Simulation summary

fluorite CeO<sub>2</sub>, biaxial ε<sub>∥</sub> = -0.8%, (001) plane; r²SCAN; cell volume per atom 13.2 Å³ per atom [experiment: unstrained CeO2 (Fm-3m): volume 13.20 Å³/atom (diffraction)]
RuLaBa2O6 (space group P-1, No. 2), at 16 GPa; PET-OMat-S (machine-learned potential) (remark: not the ground state); cell volume per atom 14.4 Å³ per atom [experiment: RuLaBa2O6 (P-1) at ambient pressure: volume 15.59 Å³/atom (diffraction)]